Simulation summary

Formula & Space group & System & lab value & Method & Formation energy [eV per atom] \\
\hline
marokite (CaMn2O4) & - & - & - & r²SCAN & -2.50 \\
Rb3Nb(O2)4 & #121 & - & - & HSEsol & -1.45 \\
NiSO4 & #63 & - & formation enthalpy = -873 kJ/mol (powder, 298.15 K, calorimetry) & r2SCAN+rVV10 & -1.46 \\
Pd5Pt3 & #166 & - & - & r²SCAN & -0.04 \\
Tl4SiS4 & Cc & - & - & r2SCAN+rVV10 & -0.63 \\
Cu5Si & P-62m & - & - & PBEsol & -0.09 \\
Na2AlBO4 & #82 & non-spin-polarized & - & r²SCAN & -2.58 \\
BaZnAl & #63 & - & - & optB86b-vdW & -0.23 \\
FePt2 & #139 & - & - & r²SCAN & -0.31 \\
SrEuAs2 & #189 & - & - & r2SCAN+rVV10 & -1.32 \\
InMo3Te3 & #176 & - & - & r2SCAN+rVV10 & -0.28 \\
Ti2Sn & #194 & - & - & PBEsol & -0.39 \\